Calculated properties

crystal, space group, system, theory, remark, result, expt.
InGaAl5P7, R3m, -, r2SCAN+rVV10, -, electron band mass 0.33 m0, -
SrInN, P4/nmm, -, hybrid DFT (HSE06), doubtful: it includes the strain energy of another functional's geometry, E_form -0.45 eV atom⁻¹, -
BePb2SnTe4, P2/m, -, vdW-DF-cx, -, density of states N(E) averaged over approximately E_F ± 0.2 eV 0.081 states/eV per atom, -
KTlZn2P2, P-3m1, -, r2SCAN-L, -, direction-averaged hole mass m_h (harmonic mean) 0.224 m0, -
PbIn2SnO6, R-3, at 1.5 GPa, hybrid DFT (HSE06), -, unit-cell parameter a 5.534 Å; length of lattice vector c 17.59 Å; crystal density 6.955 g cm⁻³; average nearest-neighbor distance ⟨d_NN⟩ 2.140 Å; smallest first-neighbour distance of lead 2.565 Å; longest Pb bond length in the first coordination shell 2.565 Å, -
PdPt2Si4, R-3m, -0.8% biaxial strain in the (0001) plane, DFT (r2SCAN), -, density of states N(E) averaged over approximately E_F ± 0.2 eV 0.307 states/eV per atom; E(ε) − E(0) 2.081 meV atom⁻¹; mean in-plane stress (negative in compression) -2.615 GPa, -
V2MoSe4Te2, P-6m2, -, vdW-DF-cx, -, density of states N(E) averaged over approximately E_F ± 0.2 eV 0.446 states/eV per atom; spin polarization near the Fermi level -38.10 %; largest local magnetic moment (spin contribution) 0.979 μB, -
CuGa2PS2, I-4m2, +1.5% uniaxial strain along [001], DFT (LDA), -, computed band-gap energy 0.39 eV, -
AgZnTe2, Amm2, -, hybrid DFT (HSE06), doubtful: it includes the strain energy of another functional's geometry, ΔE vs. I-42d order -12.15 meV atom⁻¹, -
C16H14IN3S2, P1, -, r2SCAN+rVV10, -, electron band mass 3.58 m0, -
AuAgPd2In2, P3m1, -, hybrid DFT (HSE06), doubtful: it includes the strain energy of another functional's geometry, E_form -0.44 eV atom⁻¹, -
Mg4Zn4S7Se, P3m1, -, MACE-MPA-0 (machine-learned potential), -, "elastic stiffness c44 17.26 GPa; Hill-averaged Poisson ratio 0.334; speed of sound (longitudinal, polycrystalline) 5.384 km s⁻¹; polycrystalline transverse sound velocity 2.691 km s⁻¹; Debye characteristic temperature from elastic data 319.8 K", -
PbS, R3m, -, HISS, -, V/N 31.6 Å³ per atom, "PbS (Fm-3m): volume = 25.91 Å³/atom (150 K, diffraction)"
famatinite-type In3GaAs4, -, +3% uniaxial strain along [001], BEEF-vdW, -, computed band-gap energy 0.00 eV, "unstrained In0.75Ga0.25As (alloy, F-43m): band gap = 0.57 eV (12 K, band-to-band photoluminescence peak)"
Lu4ScIn5, P4/mmm, -, DFT (r2SCAN), -, V/N 24.2 Å³ per atom, -
Mg2ZrGeO6, R3, -, DFT (r2SCAN), -, electron band mass 1.07 m0, -
CH3N3O2Se, P-1, at 6 GPa, r2SCAN+D3(BJ), -, V/N 9.5 Å³ per atom, -
HgTeSe2, C2/m, -, rev-vdW-DF2, -, computed lowest direct band-gap energy E_dir 0.546 eV, -
θ-Al2O3, C2/m, +1.2% uniaxial strain along [100], MACE-MPA-0 (machine-learned potential), -, V/N 9.7 Å³ per atom, unstrained Al2O3 (C2/m): volume = 9.37 Å³/atom (diffraction)
TiNb3S4Se4, P3m1, -, DFT (r2SCAN), doubtful: it includes the strain energy of another functional's geometry, E_form -1.16 eV atom⁻¹, -
Ga2Al4P3Sb3, P-4m2, -1.2% biaxial strain in the (001) plane, DFT (PBEsol), -, direction-averaged hole mass m_h (harmonic mean) 0.182 m0; E(ε) − E(0) 2.383 meV atom⁻¹; mean in-plane stress (negative in compression) -1.286 GPa, -
C13H6S12, P-1, at 0.5 GPa, r2SCAN+D3(BJ), -, electron band mass 1.95 m0, -
LiIn3As2S2, P-4m2, -, PET-MAD-S 1.6 (machine-learned potential), -, G_VRH 22.98 GPa; VRH Young's modulus 59.19 GPa; elastic stiffness c11 90.80 GPa; elastic stiffness c12 21.98 GPa; elastic stiffness c13 35.96 GPa; elastic stiffness c33 55.14 GPa, -
Ba2CuAgSb2, P-6m2, -2% uniaxial strain along [11-20], DFT (PBEsol), -, "E(ε) − E(0) 3.323 meV atom⁻¹; uniaxial stress (+ tensile, − compressive) -1.726 GPa", -